Calculated properties

According to DFT-LDA, a sheet of PbFBr has a m_h* (harmonic average over directions) of 0.841 m_0 and a mean in-plane stiffness (2D Young's modulus) of 52.97 N/m. According to r²SCAN, Be4ZnS5 [I-4m2] has a m_h* (harmonic average over directions) of 0.550 m_0. According to rMS-RPBEl, zirconium trisulphide [Cmcm] has a m_h* (harmonic average over directions) of 0.940 m_0. When ZrS3 (P21/m) is measured, the hole mass is 0.87 m_e (along b, nano-ARPES). According to GGA-PBEsol, SrCaZnP2 [Cmc21] has a m_h* (harmonic average over directions) of 0.326 m_0, an isotropic shear modulus μ (Hill approximation) of 35.80 GPa, a polycrystalline Young's modulus (Hill) of 88.38 GPa, a VRH Poisson's ratio of 0.234 and a longitudinal sound speed in the polycrystalline material of 5.249 km/s. At the r2SCAN+D3(BJ) level, InSnS3 [C2/m] (on the lattice of InGeS3) shows a m_h* (harmonic average over directions) of 0.655 m_0. At the HSE level, SnCl2F [I4/mmm] (pressure: 2 GPa) (remark: doubtful) shows a m_h* (harmonic average over directions) of 0.458 m_0. At the vdW-DF-C09 level, 4H-zinc monosulfide shows a m_h* (harmonic average over directions) of 0.403 m_0. When ZnS (phase not stated) is measured, the hole mass is 0.57 m_e (weighted average). At the r²SCAN level, Cs3Tl2GaO6 [C2/m] (+1.5% biaxial strain in the (010) plane) (remark: doubtful) shows a m_h* (harmonic average over directions) of 1.829 m_0. At the r²SCAN level, Ga3AlSe2S2 [P3m1] shows a m_h* (harmonic average over directions) of 0.535 m_0. At the GGA-PBEsol level, CsCrTe2 [R3m] (ε_biax = +1% in the (0001) plane) (remark: doubtful) shows a m_h* (harmonic average over directions) of 1.499 m_0. According to rev-vdW-DF2, GaGeS3 [P-31m] has a m_h* (harmonic average over directions) of 1.027 m_0, an isotropic shear modulus μ (Hill approximation) of 17.17 GPa, a polycrystalline Young's modulus (Hill) of 44.61 GPa, a C11 of 131.0 GPa and a C12 of 43.24 GPa. At the r2SCAN+D3(BJ)-ATM level, chlorothiazide (C7H6ClN3O4S2) [P1] (+1.5% biaxial strain in (001), no Poisson relaxation) (remark: doubtful) shows a m_h* (harmonic average over directions) of 6.807 m_0. At the r2SCAN+rVV10 level, Lu2Ge2O5 [P-3m1] shows a m_h* (harmonic average over directions) of 1.545 m_0 and a median energy of optical excitations of 5.303 eV. At the HLE17 level, C26H10F2N4S2 [P-1] (at 1 GPa) (remark: doubtful) shows a m_h* (harmonic average over directions) of 1.926 m_0. According to WC, LiLuTe2 [R-3m] has a m_h* (harmonic average over directions) of 0.337 m_0. At the r²SCAN level, AuS2Cl [C2221] (+1% [100] uniaxial strain, lateral dimensions fixed) shows a m_h* (harmonic average over directions) of 1.460 m_0. According to r²SCAN, Lu2ZnPtO6 [C2/m] (cell parameters taken from La2ZnPtO6) has a m_h* (harmonic average over directions) of 1.653 m_0. At the MS1 level, Hf2TiSiO8 [P2/m] shows a m_h* (harmonic average over directions) of 1.889 m_0. According to TM, Li2ThBi2 [P-3m1] (pressure: 1 GPa) has a m_h* (harmonic average over directions) of 0.268 m_0. According to M06-SX, Ac2SeTeH2 [P-3m1] (remark: doubtful) has a m_h* (harmonic average over directions) of 0.929 m_0. At the r²SCAN level, chalcostibite CuSbS2 [Pnma] (at 4.5 GPa) shows a m_h* (harmonic average over directions) of 2.859 m_0. According to GGA-PBEsol, Ag3GeF7 [R3m] (under uniaxial strain of +3% in the [11-20] direction) (remark: doubtful) has a m_h* (harmonic average over directions) of 5.815 m_0. According to GGA-PBEsol, CdMg3S2Te2 [R3m] has a m_h* (harmonic average over directions) of 0.310 m_0. According to r²SCAN, a sheet of Sb2SeS2 (+3% biaxial strain in its plane) has a m_h* (harmonic average over directions) of 0.818 m_0, an energy relative to the unstrained structure of 7.675 meV/atom and a mean in-plane stress (σ_xx + σ_yy)/2 (negative in compression) of 0.935 N/m.